According to r2SCAN, La₆ScMg₅ (space group Cmmm, No. 65) has a unscreened plasma energy of free electrons of 2.45 eV, a lowest plasmon of 10.44 eV, a plasmonic quality −ε1/ε2 at 633 nm of 0.38, a sunlight absorbed by an opaque piece of 39 %, a daylight through a 10 nm film of 28 % and a width of hyperbolic range of 0.00 eV.

At the r2SCAN level, RhPdSi (space group F-43m, No. 216) shows a unscreened plasma energy of free electrons of 6.38 eV, a lowest plasmon of 13.79 eV, a plasmonic quality −ε1/ε2 at 633 nm of 0.23, a sunlight absorbed by an opaque piece of 39 %, a daylight through a 10 nm film of 27 % and a mean interband ε2 from 800 to 2500 nm of 15.

At the r2SCAN level, Hf₂SnB (space group P6₃/mmc, No. 194) shows a unscreened plasma energy of free electrons of 4.29 eV, a least unscreened plasma energy over polarisations of 2.30 eV, a lowest plasmon of 17.19 eV, a sunlight absorbed by an opaque piece of 47 %, a daylight through a 10 nm film of 26 % and a width of hyperbolic range of 0.00 eV.

At the r2SCAN+rVV10 level, Ba₂In₂As₂P (space group C2/m, No. 12) shows a unscreened plasma energy of free electrons of 2.07 eV, a least unscreened plasma energy over polarisations of 1.33 eV, a lowest plasmon of 11.28 eV, a sunlight absorbed by an opaque piece of 68 %, a daylight through a 10 nm film of 45 % and a width of hyperbolic range of 0.09 eV.

According to r2SCAN, Ca4Ga2Al (space group R-3m) has a unscreened plasma energy of free electrons of 3.06 eV, a least unscreened plasma energy over polarisations of 2.66 eV, a lowest plasmon of 11.11 eV, a plasmonic quality −ε1/ε2 at 633 nm of 0.23, a sunlight absorbed by an opaque piece of 41 % and a daylight through a 10 nm film of 28 %.

According to r2SCAN, LaZnGa₄ (space group Cmcm, No. 63) has a unscreened plasma energy of free electrons of 5.24 eV, a least unscreened plasma energy over polarisations of 4.96 eV, a lowest plasmon of 13.36 eV, a plasmonic quality −ε1/ε2 at 633 nm of 0.56, a sunlight absorbed by an opaque piece of 27 % and a daylight through a 10 nm film of 16 %.

At the r2SCAN level, Mg₂Rh₅GeP₂ (space group P4/mbm, No. 127) shows a unscreened plasma energy of free electrons of 4.40 eV, a least unscreened plasma energy over polarisations of 2.93 eV, a lowest plasmon of 19.90 eV, a plasmonic quality −ε1/ε2 at 633 nm of 0.05, a sunlight absorbed by an opaque piece of 44 % and a daylight through a 10 nm film of 31 %.

At the r2SCAN+rVV10 level, Sc₂PBr₂ (space group P-3m1, No. 164) shows a unscreened plasma energy of free electrons of 3.27 eV, a least unscreened plasma energy over polarisations of 0.51 eV, a lowest plasmon of 1.48 eV, an interband onset of 1.77 eV, a width of clear window above plasmon of 0.29 eV and a sunlight absorbed by an opaque piece of 64 %.

According to r2SCAN+rVV10, La₄PS₃ (space group I4/mmm, No. 139) has a unscreened plasma energy of free electrons of 4.97 eV, a least unscreened plasma energy over polarisations of 4.69 eV, a lowest plasmon of 1.92 eV, a width of clear window above plasmon of 0.00 eV, a sunlight absorbed by an opaque piece of 47 % and a daylight through a 10 nm film of 79 %.

At the r2SCAN level, Y₃Pt₄Ge₄ (space group Immm, No. 71) shows a unscreened plasma energy of free electrons of 2.93 eV, a least unscreened plasma energy over polarisations of 2.29 eV, a lowest plasmon of 15.75 eV, a sunlight absorbed by an opaque piece of 53 %, a daylight through a 10 nm film of 23 % and a width of hyperbolic range of 0.00 eV.

At the r2SCAN+rVV10 level, PtTe₂ (space group Cmcm, No. 63) shows a unscreened plasma energy of free electrons of 5.66 eV, a least unscreened plasma energy over polarisations of 2.19 eV, a lowest plasmon of 18.27 eV, a plasmonic quality −ε1/ε2 at 633 nm of 0.30, a sunlight absorbed by an opaque piece of 34 % and a daylight through a 10 nm film of 23 %. In experiments on PtTe2 (P-3m1), the plasma energy is 3.43 eV (in the basal plane, at 10 K, from infrared reflectivity, on a single crystal).

According to r2SCAN, SrMg₂In₃ (space group P6₃/mmc, No. 194) has a unscreened plasma energy of free electrons of 4.26 eV, a least unscreened plasma energy over polarisations of 3.19 eV, a lowest plasmon of 11.05 eV, a plasmonic quality −ε1/ε2 at 633 nm of 1.2, a sunlight absorbed by an opaque piece of 23 % and a daylight through a 10 nm film of 22 %.